Computed values

Al7P2As5 (space group No. 160), point defect Ge(As) (site 4 of 5), 1 in 15
functional: r2SCAN meta-GGA
remark: doubtful: the moment doesn't fit the electron count, so bands are partly filled on this k-mesh
calculated widest band gap in the vicinity of the Fermi level: 1.136 eV
calculated highest occupied to lowest unoccupied eigenvalue gap: 0.000 eV

HfS2 (space group P63mc), neutral S interstitial, 24-atom cell
functional: HSE06 hybrid DFT
calculated widest band gap in the vicinity of the Fermi level: 1.319 eV
calculated highest occupied to lowest unoccupied eigenvalue gap: 1.319 eV
measured: undoped HfS2 (CdI2-type layered hexagonal, P-3m1): band gap 2.01 eV (single crystal, 300 K, optical absorption)

ScCdInO4 (space group R3m), neutral Cd vacancy, 49-atom cell
functional: B3LYP+D3(BJ)
calculated widest band gap in the vicinity of the Fermi level: 1.611 eV
calculated highest occupied to lowest unoccupied eigenvalue gap: 1.026 eV
total spin moment per cell: 2 μ_B
largest local magnetic moment (spin contribution): 0.549 μ_B

Al4P3As (space group No. 160)
functional: mBJ
calculated widest band gap in the vicinity of the Fermi level: 2.051 eV
calculated highest occupied to lowest unoccupied eigenvalue gap: 2.051 eV

Sr2CaF6 (space group P-3m1), neutral Sr vacancy, 36-atom cell
functional: HSE06+D3(BJ)
calculated widest band gap in the vicinity of the Fermi level: 8.688 eV
calculated highest occupied to lowest unoccupied eigenvalue gap: 0.102 eV
total spin moment per cell: 2 μ_B
largest local magnetic moment (spin contribution): 0.423 μ_B

BN (space group No. 187), neutral point defect V(B) (site 2 of 2), 36-atom cell
functional: B3LYP
calculated widest band gap in the vicinity of the Fermi level: 4.334 eV
calculated highest occupied to lowest unoccupied eigenvalue gap: 0.000 eV
measured: undoped BN (P-6m2): optical gap 6.04 eV (deep-UV cryogenic micro-photoluminescence of the exciton)

Sr2H3I (space group No. 164), point defect Te(I), 1 in 4
functional: HSEsol
calculated widest band gap in the vicinity of the Fermi level: 2.565 eV
calculated highest occupied to lowest unoccupied eigenvalue gap: 0.000 eV

CsHSO4 (space group No. 14), point defect K(Cs), 1 in 4
functional: PBE+D4
calculated widest band gap in the vicinity of the Fermi level: 5.730 eV
calculated highest occupied to lowest unoccupied eigenvalue gap: 5.730 eV

CdHgTe2 (space group R3m), neutral Hg vacancy, 28-atom cell
functional: WC
remark: doubtful: the moment doesn't fit the electron count, so bands are partly filled on this k-mesh
calculated widest band gap in the vicinity of the Fermi level: 0.306 eV
calculated highest occupied to lowest unoccupied eigenvalue gap: 0.000 eV

Ti2NbVO8 (space group No. 1)
functional: HSE06 hybrid DFT
calculated widest band gap in the vicinity of the Fermi level: 2.078 eV
calculated highest occupied to lowest unoccupied eigenvalue gap: 0.810 eV
largest local magnetic moment (spin contribution): 1.345 μ_B

GaAl5As6 (space group No. 25), neutral point defect V(As) (site 2 of 4), 24-atom cell
functional: HSE06+D3(BJ)-ATM
calculated widest band gap in the vicinity of the Fermi level: 0.619 eV
calculated highest occupied to lowest unoccupied eigenvalue gap: 0.000 eV

Zn2SeTe (space group No. 156), neutral point defect V(Te) (site 2 of 2), 32-atom cell
functional: HSE06 hybrid DFT
calculated widest band gap in the vicinity of the Fermi level: 1.646 eV
calculated highest occupied to lowest unoccupied eigenvalue gap: 1.646 eV
measured: undoped ZnSe0.5Te0.5 (alloy, F-43m): band gap 2.12 eV

ZrSnGeSi3N8 (space group R3m)
functional: GLLB-SC
calculated widest band gap in the vicinity of the Fermi level: 2.173 eV
calculated highest occupied to lowest unoccupied eigenvalue gap: 2.173 eV

Cu2GaAlO4 (space group P-3m1), neutral Ga vacancy, 32-atom cell
functional: DFT (PBE)
calculated widest band gap in the vicinity of the Fermi level: 1.859 eV
calculated highest occupied to lowest unoccupied eigenvalue gap: 0.000 eV
measured: undoped CuAl0.5Ga0.5O2 (alloy, R-3m): band gap 2.84 eV (optical absorption)

GeSb2Se4, sheet
functional: r²SCAN+rVV10
calculated widest band gap in the vicinity of the Fermi level: 0.248 eV
calculated highest occupied to lowest unoccupied eigenvalue gap: 0.248 eV

SnSiO4 (space group No. 65)
functional: PBE0@PBE
calculated widest band gap in the vicinity of the Fermi level: 4.770 eV
calculated highest occupied to lowest unoccupied eigenvalue gap: 4.770 eV

3C-SiC (space group No. 216), point defect B(Si), 1 in 16
functional: WC
calculated widest band gap in the vicinity of the Fermi level: 1.274 eV
calculated highest occupied to lowest unoccupied eigenvalue gap: 0.000 eV
measured: undoped SiC (3C, F-43m): band gap 2.3 eV (indirect)

TiGeO4 (space group Cmmm), neutral Ge-on-Ti antisite, 24-atom cell
functional: HSEsol
calculated widest band gap in the vicinity of the Fermi level: 3.188 eV
calculated highest occupied to lowest unoccupied eigenvalue gap: 3.188 eV

SnGe2SiO8 (space group No. 35), neutral point defect V(O) (next to 2 Ge and 1 Si), 24-atom cell
functional: HSE06 hybrid DFT
calculated widest band gap in the vicinity of the Fermi level: 2.485 eV
calculated highest occupied to lowest unoccupied eigenvalue gap: 2.485 eV

antifluorite K2S, point defect Cl(S), 1 in 8
functional: r2SCAN meta-GGA
calculated widest band gap in the vicinity of the Fermi level: 2.438 eV
calculated highest occupied to lowest unoccupied eigenvalue gap: 0.000 eV

Na2FBr (space group No. 166), neutral point defect V(Na), 52-atom cell
functional: r2SCAN meta-GGA
calculated widest band gap in the vicinity of the Fermi level: 3.981 eV
calculated highest occupied to lowest unoccupied eigenvalue gap: 0.000 eV

MgI2O6 (space group No. 143), neutral point defect V(O) (next to 1 I and 1 Mg), 27-atom cell
functional: HSE06@PBE
calculated widest band gap in the vicinity of the Fermi level: 3.061 eV
calculated highest occupied to lowest unoccupied eigenvalue gap: 3.061 eV

BiSb3Se3Te3 (space group No. 8)
functional: HSE06 hybrid DFT
calculated widest band gap in the vicinity of the Fermi level: 0.438 eV
calculated highest occupied to lowest unoccupied eigenvalue gap: 0.438 eV

MoS2, ultrathin sheet
functional: HSE06@PBE
calculated widest band gap in the vicinity of the Fermi level: 2.402 eV
calculated highest occupied to lowest unoccupied eigenvalue gap: 2.402 eV